Computed values

cobalt orthogermanate (space group Fd-3m, #227) by r2SCAN+U shifted to the HSE06 gap → lowest photon energy with direct absorption coefficient α_dir ≥ 10 μm⁻¹ 4.59 eV, direct-transition absorption coefficient α(589 nm) 0.00 per μm, η_max of an ideal 0.5 μm thick solar cell (direct transitions only) 0.1 %
CrPd15In4 (space group P4/mmm, #123) by DFT-r2SCAN → In 5p electron count per atom (filled states) 1.9, occupied In 5p band center relative to the Fermi level -3.65 eV
Sc3Cu3Sb4 (space group I-43d, #220) by r2SCAN shifted to the HSE06 gap → direct-transition absorption coefficient α(589 nm) 70 per μm, η_max of an ideal 0.5 μm thick solar cell (direct transitions only) 15.4 %
CsPdPS4 (space group I4/mcm) by r2SCAN+rVV10 → VB1–VB2 splitting 0.20 eV
Sr3Fe2O5 (space group Cmmm, #65) by r2SCAN+U → average Bader charge of Sr 1.56 e, average Bader charge of Fe 1.23 e, average Bader charge of O -1.43 e
CuMn2(AsO4)2 (space group P-1, #2) by r2SCAN+U → bulk modulus B 70 GPa
Sc2FePtC (space group P4/mmm, #123) by DFT-r2SCAN → plasma frequency ωp 3.96 eV, r.m.s. Fermi speed 3.77 ×10⁵ m/s, ρλ 13.2 ×10⁻¹⁶ Ω m², plasma frequency along the direction where it is lowest 3.43 eV, ħω_p (max) 4.85 eV, ρλ product along the best axis 10.2 ×10⁻¹⁶ Ω m²
Ca[B(OH)4]2·2H2O (space group P2/c) by r2SCAN+rVV10 → cell volume per atom 8 Å^3/atom [measured: volume = 8.27 Å³/atom (diffraction)]
Sr6Pt11Sn12 (space group Ibam) by DFT-r2SCAN → DOS(EF) 0.41 per eV per atom
Sc5Al (space group P4/mmm, #123) by DFT-r2SCAN → formation energy per atom -0.1 eV atom⁻¹
Hf3In3Al2 (space group P-62m) by DFT-r2SCAN → CIELAB lightness L* 77, a* 0.00, CIELAB b* -1, C*ab 1
HfCoNiPt (space group Pmmm, #47) by r2SCAN with spin–orbit coupling → MAE/V 0.77 MJ/m³, magnetic anisotropy energy (MAE) 0.27 meV per magnetic atom, spin part of the magnetisation 0.18 T
TaNb2Mo3 (space group P4/mmm) by DFT-r2SCAN → plasma frequency ωp 7.75 eV, r.m.s. Fermi speed 8.39 ×10⁵ m/s, ρλ 7.21 ×10⁻¹⁶ Ω m², plasma frequency along the direction where it is lowest 7.07 eV, ħω_p (max) 8.07 eV, ρλ product along the best axis 6.69 ×10⁻¹⁶ Ω m²
BaNi3As3 (space group Pm-3n, #223) by DFT-r2SCAN → G 5.8 GPa, Young's modulus of elasticity 16.9 GPa, Poisson ratio 0.47, density ρ 6.51 g/cm³, modulus of hydrostatic compression 92.0 GPa, elastic anisotropy (universal index) 0.19
Pd6PtAg (space group Fm-3m, #225) by DFT-r2SCAN → average Bader charge of Pd 0.01 e, average Bader charge of Pt -0.25 e, average Bader charge of Ag 0.18 e
Ba2Cu5Si4 (space group C2/m, #12) by DFT-r2SCAN → ε′(633 nm) 1.3, absorptive part ε2 of the complex permittivity for 633 nm light 17